Computed values

Compound & Symmetry & Case & measured & Theory & Remark & Result \\
\hline
TiVSi4 & P2/c & - & - & PET-OMat-S (machine-learned potential) & - & G$_H$ 118.2 GPa; Young's modulus (Voigt–Reuss–Hill average) 282.4 GPa; ν$_{VRH}$ 0.194; polycrystalline P-wave velocity 8.475 km/s; transverse sound velocity v$_t$ of the polycrystalline aggregate 5.220 km/s; Debye temperature Θ$_D$ from the average sound velocity 720.7 K \\
Ta$_2$V$_3$Si(10$\bar{1}$0) surface & P6$_3$/mmc & 8.4 Å slab & - & PET-OMat-S (machine-learned potential) & - & surface energy γ 2.60 J/m^2 \\
D03 Fe$_3$Al & - & V$_{Fe}^{×}$ (next to 8 Fe), supercell size: 32 atoms, chemical potential limit: Al-rich & - & r²SCAN+rVV10 & - & formation enthalpy 1.36 eV \\
VGaC2 & R3m, rhombohedral & neutral vacant carbon site (Va_C) (next to 1 Ga and 3 V), 28-atom cell, μi = μi(pure element) & - & SevenNet-0 (machine-learned potential) & - & formation enthalpy 0.43 eV \\
ZnCd$_3$Se$_4$O$_{12}$ & P$\bar{1}$ & - & - & PBEsol & - & ΔH$_f$ -1.06 eV/atom \\
InGaAlAs$_3$ & Imm2 & - & - & HSE06@PBE & - & calculated smallest valence-to-conduction band gap at the same k-point 1.209 eV \\
AlBP$_2$(010) surface & Cm & 8.3 Å slab & - & r2SCAN & - & DOS at E$_F$ 0.356 states/eV per atom \\
Al & Fm-3m & (110) surface, 11.4 Å film & work function = 4.28 eV (fcc, (110) face) & PBEsol & - & electron work function 4.18 eV \\
SnGeO4 & Pmn21 & - & - & MACE-MPA-0 (machine-learned potential) & - & average volume per atom 11.1 Å³ per atom \\
In$_3$PAs$_2$(11$\bar{2}$0) surface & P3m1 & 6.4 Å slab & - & PBEsol & - & surface energy γ 0.62 J/m^2 \\
TiNbGe$_4$(010) surface & Amm2 & 7.4 Å slab & - & PBE & - & surface energy γ 1.28 J/m^2 \\
NbSe$_2$ & P6$_3$/mmc & free-standing 2D crystal, thickness of 4 layers & NbSe2 (P63/mmc): work function = 5.9 eV & PBE+D3(BJ) & - & electron work function 5.59 eV \\
α-MoCl3 & C2/m & neutral Mo vacancy, 32-atom cell, Cl-rich & - & PET-OMat-S (machine-learned potential) & doubtful: it includes the strain energy of another functional's geometry & formation enthalpy -2.85 eV \\
Ta$_2$O$_5$(010) surface & Cmmm & 12.9 Å slab & bulk Ta2O5 (Amm2): band gap = 4.0 eV (powder, diffuse reflectance) & PBE & - & calculated smallest valence-to-conduction band gap at the same k-point 2.027 eV \\
Cu$_3$Zn(110) surface & Pmmm & 4.2 Å slab & - & MACE-MPA-0 (machine-learned potential) & - & surface energy γ 1.02 J/m^2 \\
Cd$_5$Se$_2$Te$_3$ & Cm & - & - & LDA & - & calculated gap between the highest occupied and lowest unoccupied levels 0.026 eV \\